Computed values

crystal, symmetry, functional, bulk modulus [GPa], experimental value
B1 barium telluride, -, r2SCAN+rVV10, 32, bulk modulus 29.4 GPa
MgZr2H6, R-3m, DFT-r2SCAN, 101, -
NaCl-type thorium monophosphide, -, DFT-r2SCAN, 117, bulk modulus 137 GPa (high-pressure X-ray diffraction)
YIn(AsO4)2, "I-4m2, #119", DFT-r2SCAN, 142, -
V-phase Ti4Ni4Si7, -, DFT-r2SCAN, 184, -
Sr2Pb2CuFeO6, "Pnc2, #30", r2SCAN+U, 84, -
behoite (beryllium hydroxide), -, DFT-r2SCAN, 57, -
Ta3MnB3, "Cmcm, #63", DFT-r2SCAN, 275, -
ordered Mg0.25Zn0.75O, "Cm, #8", DFT-r2SCAN, 143, -
Sc12Co6Sb, "Im-3, #204", DFT-r2SCAN, 78, -
Fe5Co6Si, "Immm, #71", DFT-r2SCAN, 204, -
half-Heusler zirconium nickel tin, "F-43m, #216", DFT-r2SCAN, 132, -